Computed values

According to DFT-PBE, FeCoNi2 [P-3m1] has a lattice constant a of 2.498 Å, a lattice constant c of 8.196 Å, a density of 8.708 g/cm³ and a mean distance to the nearest neighbour of 2.495 Å.
At the DFT-PBEsol level, LiNbO3-type zinc metastannate [R3c] shows a lattice constant a of 5.283 Å, a lattice constant c of 14.01 Å, a density of 6.829 g/cm³ and a mean distance to the nearest neighbour of 2.006 Å. Experiment gives it a = 5.262, c = 14.003 Å (powder).
According to PBE+U, HgNi2As2O8 [Fddd] has a lattice constant a of 6.744 Å, a lattice constant b of 12.72 Å and a lattice constant c of 16.20 Å.
According to DFT-PBE, trigonal tellurium [P3121] has a lattice constant a of 4.515 Å, a lattice constant c of 5.955 Å, a density of 6.046 g/cm³, a mean distance to the nearest neighbour of 2.891 Å, a shortest distance from Te to its first shell of neighbours of 2.891 Å and a longest distance from Te to its first shell of neighbours of 2.891 Å. When it is measured, a = 4.457, c = 5.929 Å (trigonal, 300 K) and the density is 6.24 g/cm³ (hexagonal (trigonal symmetry), 298 K).
At the PBE+D3(BJ) level, ordered MoS0.5Se0.5Te [P3m1] shows a lattice constant a of 3.348 Å, a lattice constant c of 13.05 Å, a density of 7.319 g/cm³ and a mean distance to the nearest neighbour of 2.586 Å.
According to DFT (LDA), TiTa5Al2C4 [P3m1] (-1.6% uniaxial strain along [11-20]) has a lattice constant a of 3.067 Å, a lattice constant c of 18.88 Å, a density of 11.50 g/cm³, a mean distance to the nearest neighbour of 2.252 Å, a shortest distance from Ti to its first shell of neighbours of 2.068 Å and a longest distance from Ti to its first shell of neighbours of 2.081 Å.
At the rev-vdW-DF2 level, Sn4AsF4Cl [Cm] (at 1.5 GPa) shows a lattice constant a of 9.222 Å, a lattice constant b of 7.502 Å, a lattice constant c of 5.747 Å, a density of 5.531 g/cm³, a mean distance to the nearest neighbour of 2.336 Å and a shortest distance from As to its first shell of neighbours of 2.703 Å.
According to DFT-PBEsol, a sheet of Mn4Se3Te (+1.5% uniaxial strain along a shortest lattice vector) has a lattice constant a of 3.686 Å, a lattice constant b of 6.911 Å, a mean distance to the nearest neighbour of 2.358 Å, a height between the outermost atoms of 3.319 Å, a shortest distance from Se to its first shell of neighbours of 2.330 Å and a longest distance from Se to its first shell of neighbours of 2.372 Å.